{"formula": "Ca4CdSb4", "sg": "Cmce", "xc": "r2SCAN+rVV10", "average volume per atom [Å³/atom]": 29}
{"formula": "LiSnP", "sg": "P6_3mc", "xc": "rev-vdW-DF2", "total magnetic moment per atom [Bohr magnetons per atom]": 0.0}
{"formula": "sodium yttrium tetrafluoride (NaYF4)", "sg": "I4_1/amd", "xc": "r2SCAN", "crystal density [g/cc]": 3.99, "formation energy ΔEcp relative to the most competing phases [meV per atom]": 18, "cohesive energy of the solid [eV atom⁻¹]": 5.44, "measured": "NaYF4 (β, fluorite structure, Fm-3m): density 3.87 g/cm³ (298 K)"}
{"formula": "calcium carbonate (CaCO3)", "sg": "P-62c", "xc": "HSE06", "average volume per atom [Å³/atom]": 13, "measured": "CaCO3 (R-3c): volume 12.26 Å³/atom (diffraction)"}